Calculated properties

Calculations on WMo3Te8 in Pm (-1.5% biaxial strain in the (001) plane) with PBE+D3(BJ) yield an average volume per atom of 24 Å^3/atom. Calculations on the indium gallium arsenide In$_{5}$GaAs$_{6}$ in P31m with PBEsol yield an average volume per atom of 27 Å^3/atom. With PBE, we obtain for PtPdNi2Si4 in Pm (+1% biaxial strain in the (100) plane) an average volume per atom of 14 Å^3/atom. Calculations on GaCr$_{4}$SiC$_{2}$ in P$\bar{6}$m2 with PET-OMat-S (machine-learned potential) yield an average volume per atom of 11 Å^3/atom. Calculations on the strontium cobalt silicide Sr$_{11}$Co$_{2}$Si$_{10}$ in C2/m with PBE yield an average volume per atom of 27 Å^3/atom. Calculations on Al$_{2}$GaInCd$_{2}$O$_{8}$ in Pm with MACE-MPA-0 (machine-learned potential) yield an average volume per atom of 12 Å^3/atom. Calculations on zinc-blende SiGe with PET-OMAD-S (machine-learned potential) yield an average volume per atom of 21 Å^3/atom. Calculations on Cu$_{3}$Ag$_{3}$Sn$_{2}$ intermetallic in P4mm (at 5 GPa) with PBE yield an average volume per atom of 17 Å^3/atom. Calculations on the barium iron aluminum oxide BaFe$_{2}$Al$_{2}$O$_{7}$ in C2/c with PBE+U yield an average volume per atom of 15 Å^3/atom. Calculations on SmFe4Ga8 in I4/mmm with PBE yield an average volume per atom of 15 Å^3/atom. With r2SCAN, we obtain for Mg2GaVP4 in I-4 (+1% biaxial strain in the (100) plane) an average volume per atom of 22 Å^3/atom. With PBEsol, we obtain for VMnNi$_{6}$ intermetallic in Pmm2 an average volume per atom of 11 Å^3/atom. In the lab, VO2 (P21/c) shows a volume of 9.79 Å³/atom (diffraction). Calculations on VO2 in I4/mmm with MACE-MPA-0 (machine-learned potential) yield an average volume per atom of 24 Å^3/atom. Calculations on the calcium iron zirconium oxide CaFe$_{2}$ZrO$_{6}$ in R3 with CHGNet 0.3.0 (machine-learned potential) (remark: doubtful: it relaxed to a cell whose proportions differ from the given one's by over 8%) yield an average volume per atom of 12 Å^3/atom. With PBE, we obtain for Ni$_{3}$Sn$_{2}$Bi$_{2}$ intermetallic in Cm (+3% uniaxial strain along [100]) an average volume per atom of 21 Å^3/atom. In experiments on Lu2Ge2O7 (P41212), the volume is 12.43 Å³/atom (diffraction). With PBE, we obtain for pyrochlore Lu$_{2}$Ge$_{2}$O$_{7}$ an average volume per atom of 11 Å^3/atom.